First-principles data

Formula  Space group  Case  experimental value  Theory  Computed electronic band gap [eV]
Hf2AlSi2  Immm  -0.8% biaxial strain in the (010) plane  -  r²SCAN+SOC  0.00
AgBO₂  C2/c  -  -  vdW-DF3-opt2  1.64
Ga₅PAs₃Sb  R3m  +2.25% uniaxial strain along [11-20], other dimensions held  -  HISS  0.75
Li-Sr-Bi compound Li₄SrBi₂  R-3m  -  -  r²SCANh  1.26
Mg₂SiGeBi₄  I-4  -  -  HSE06  0.00
Ta-W-Mo compound TaW₃Mo₄  Pmmm  +0.75% biaxial strain in the (100) plane  -  HISS  0.00
CdS  R3m  -  CdS (P63mc): band gap = 2.42 eV  HSE06  2.16
ordered Ga₀.₅Al₀.₅N  Cm  +2.25% uniaxial strain along [100]  -  HSE06  4.14
SiO₂  C2  -  SiO2 (amorphous): band gap = 8.8 eV (photoconductivity threshold taken as the gap)  r2SCAN  6.53
AlBiO3  C2/m  +2% biaxial strain in the (001) plane, other dimensions held  -  r2SCAN  3.16
spinel CaIn₂S₄  -  -  band gap = 1.98 eV  r2SCAN  2.32
MnAu5  P-62m  at 6 GPa  -  LDA  0.00
BN  P-6m2  -  optical gap = 6.04 eV (deep-UV cryogenic micro-photoluminescence of the exciton)  r²SCANh  5.64
K₄Cu₄SeS₃  Imm2  -  -  DD-RSH-CAM  2.07
NaYS₂ (sodium yttrium sulfide)  R3m  -  NaYS2 (R-3m): band gap = 4.01 eV (doped, band edge in photoluminescence excitation)  DD-RSH-CAM  3.89
BaSrW₂O₈ (barium strontium tungsten oxide)  I-4  -  -  HSE06  6.14
GaB₄N₃P₂  Cm  -  -  r2SCAN  0.00
CaSe₂ (calcium selenide)  C2/c  -  -  HSE06  1.27
ordered Cd₀.₂₅Hg₀.₇₅Te  R3m  at 1.5 GPa  -  r2SCAN  0.00
Ta-In compound Ta₃In  P4/mmm  +2.4% uniaxial strain along [001], other dimensions held  -  HSE12s  0.00
Cu-Zn-Al compound CuZn₂Al₆  P-62m  -  -  HISS  0.00
cuprite Cu₂O  -  +2% biaxial strain in the (110) plane  unstrained Cu2O (cuprite, Pn-3m): band gap = 2.2 eV  LAK  0.85
Sr₂OPo  P4/nmm  +4.5% shear strain between [001] and [110]  -  HSE06  2.59
Zn2SnSiAs2P2  P1  -  -  r²SCAN+D3(BJ)-ATM  1.31
Lu₂AsBi  R-3m  on the lattice of La2AsBi  -  HISS+SOC  0.00
KBTiO4  I-4  -  -  DD-r²SCANH  7.49
Sn3SSe2  C2/c  on the lattice of Pb3SSe2  -  CAM-B3LYP  2.47
Ga2SeTe2  Cm  -  Ga2SeTe2 (defect zincblende with ordered vacancy planes, F-43m): band gap = 1.22 eV (optical transmission and reflectance)  DD-r²SCANH  2.12
GaSb₃Se₄Te₂  R3m  +1.6% biaxial strain in the (0001) plane, other dimensions held  -  HISS  0.47
Sc₂InN₃ (scandium indium nitride)  P-3m1  at 8 GPa  -  PBEsol  0.95
Sn₂SiC  P3m1  +1% uniaxial strain along [0001]  -  rSCAN  0.00
AlGa3C2O2  Fmm2  -  -  HSE06  1.80